First-principles data

rhombohedral diantimony tritelluride (space group R-3m, no. 166), geometry: r2SCAN-rVV10 by HSE06 (remark: on the structure from r²SCAN+rVV10) => electronic contribution to the dielectric constant 33.8; vs measured: electronic permittivity = 32.5 (along c)
orthorhombic lithium manganese(II) phosphate (space group Pnma, no. 62) by HSEsol => electronic contribution to the dielectric constant 2.84
monoclinic strontium yttrium niobate (space group P2_1/c, no. 14) by PBEsol => electronic contribution to the dielectric constant 4.65
magnesite (magnesium carbonate) (space group R-3c, no. 167) by revPBE+D3 => electronic contribution to the dielectric constant 2.76